Simulation summary

DFT-PBE gives α-Sr2CrO4(001) surface (space group I4/mmm, tetragonal) (d_slab = 6.4 Å) an electron work function of 2.7 eV.
DFT-PBEsol predicts that orthorhombic Ni3Sn(100) surface (space group Pmmn, orthorhombic) (d_slab = 10.5 Å) has an electron work function of 4.9 eV.
SevenNet-0 (machine-learned potential) gives Co2AgCu (space group Cm) (remark: doubtful: it relaxed to a cell whose proportions differ from the given one's by over 8%) a lowest zone-centre optic mode frequency (negative when imaginary) of 83.64 cm⁻¹.
HSE06@PBE predicts that α-SnS has a computed Eg of 1.4 eV. As measured, it has a band gap of 1.05 eV (alpha-SnS, orthorhombic Pnma).
SevenNet-l3i5+D3(BJ) (machine-learned potential) predicts that monoclinic SrSnO2 (space group P2_1/c, monoclinic) has a ΘD (elastic) of 279.0 K.
PET-OMAD-S (machine-learned potential) predicts that orthorhombic NbWMoSi6 (space group Fmm2, orthorhombic) (remark: without LO-TO splitting) has a maximum zone-center phonon frequency (no LO-TO splitting) of 395 cm⁻¹.
DFT (LDA) predicts that neutral P_In (next to 3 As and 1 P) in orthorhombic In6PAs5 (space group C222, orthorhombic) (calculated in a cell of 24 atoms) has a mean outward NN displacement Δr around the defect of -0.138 Å and a maximum host-atom displacement of 0.192 Å.
DFT-PBEsol predicts that Se_I in a sheet of Sc2PCl2I (substituted fraction x = 1/4) (remark: doubtful) has an electron work function of 4.9 eV.